DFT results

1. rock-salt PbS: PBE volume 27.1 Å³ per atom [observed: volume 25.86 Å³/atom (120 K, diffraction)]
2. AlSc$_{2}$N$_{3}$ in Immm: PBE volume 10.6 Å³ per atom
3. MgCd$_{2}$Zn$_{2}$O$_{5}$ in C2/m, uniaxial [100] strain of -1.5%: MACE-MPA-0 (machine-learned potential) volume 11.5 Å³ per atom
4. Hf$_{2}$ZrNiSi$_{4}$ in Pm, uniaxial [010] strain of +2%: MACE-MPA-0 (machine-learned potential) volume 16.3 Å³ per atom
5. SnSSe in P3m1, -1.6% isotropic strain within the (0001) plane: PBE+D3(BJ) volume 23.6 Å³ per atom
6. Ta$_{5}$CAs$_{4}$ in R-3m, at 3 GPa: PBE volume 16.2 Å³ per atom
7. CsRb$_{3}$Fe$_{2}$O$_{5}$ in C2/c: PBE+U volume 21.7 Å³ per atom
8. YGa$_{2}$AlN$_{4}$ in Pm: PET-OMAD-S+D3(BJ) (machine-learned potential) volume 12.4 Å³ per atom
9. W$_{2}$CoPtP$_{2}$ in Pmn2$_{1}$, -1.5% isotropic strain within the (001) plane: PBE volume 13.3 Å³ per atom
10. SrC$_{2}$N$_{2}$S$_{2}$ in C2/c, -1% isotropic strain within the (001) plane: r²SCAN volume 18.9 Å³ per atom [observed: unstrained SrC2N2S2 (C2/c): volume 19.12 Å³/atom (diffraction)]
11. Sr$_{2}$InPO$_{6}$ in P4/mmm: PBEsol volume 12.2 Å³ per atom
12. beta′-AgZn, -2.25% isotropic strain within the (001) plane: r²SCAN volume 15.5 Å³ per atom [observed: unstrained AgZn (Pm-3m): volume 15.72 Å³/atom (diffraction)]
13. Co$_{3}$NiCu$_{4}$ in C2: MACE-MPA-0 (machine-learned potential) volume 11.4 Å³ per atom
14. rutile NiF$_{2}$, -1.6% isotropic strain within the (001) plane: r²SCAN volume 10.8 Å³ per atom [observed: unstrained NiF2 (P42/mnm): volume 11.11 Å³/atom (diffraction)]
15. Ti2C in R-3m: PBE volume 13.2 Å³ per atom
16. Sc$_{2}$TaNbAg$_{4}$ in Pmm2: r²SCAN volume 18.3 Å³ per atom
17. TiO2-II in Pbcn, -0.5% uniaxial strain along [001]: r²SCAN volume 10.2 Å³ per atom [observed: unstrained TiO2 (P42/mnm): volume 10.39 Å³/atom (diffraction)]
18. rutile SnO2 in P42/mnm: SevenNet-l3i5 (machine-learned potential) volume 12.6 Å³ per atom [observed: volume 11.91 Å³/atom (diffraction)]
19. Zr$_{2}$Ti$_{2}$Ge$_{3}$Si$_{5}$ in C2: PET-OMat-S (machine-learned potential) volume 16.2 Å³ per atom
20. CaF$_{2}$ in Pmc2$_{1}$: r²SCAN volume 14.2 Å³ per atom [observed: CaF2 (Fm-3m): volume 13.59 Å³/atom (diffraction)]
21. Ga$_{2}$NP in P3m1: PBE+D4 volume 15.5 Å³ per atom
22. Nb$_{3}$Co$_{3}$SnGeSi$_{2}$ in Pm: PET-OMAD-S (machine-learned potential) volume 15.2 Å³ per atom
23. ZrHfO$_{4}$ in P4/mmm: MACE-MPA-0 (machine-learned potential) volume 11.2 Å³ per atom
24. KNbO3 in Pm-3m: SevenNet-0 (machine-learned potential) volume 13.4 Å³ per atom [observed: KNbO3 (P4mm): volume 12.98 Å³/atom (diffraction)]
25. BaMo$_{2}$As$_{2}$ in I4/mmm: optB88-vdW volume 22.5 Å³ per atom
26. zinc-blende SiGe, uniaxial [111] strain of -2%: LDA volume 20.3 Å³ per atom
27. defect antifluorite Li$_{6}$CoO$_{4}$: PBEsol+U volume 9.1 Å³ per atom
28. WC-type MoN in P-6m2, +0.8% isotropic strain within the (0001) plane: r²SCAN volume 10.2 Å³ per atom [observed: unstrained MoN (P63mc): volume 10.01 Å³/atom (diffraction)]
29. Sr$_{2}$HfSnO$_{6}$ in I4/m, -3% isotropic strain within the (001) plane: MACE-MPA-0 (machine-learned potential) volume 13.2 Å³ per atom
30. L12 Ni$_{3}$Ge in Pm-3m: LDA volume 10.6 Å³ per atom
31. CdZnS$_{2}$ in P6$_{3}$mc, -1% isotropic strain within the (10-10) plane: LDA volume 21.2 Å³ per atom
32. HfTiW4 in F-43m: r²SCAN volume 17.5 Å³ per atom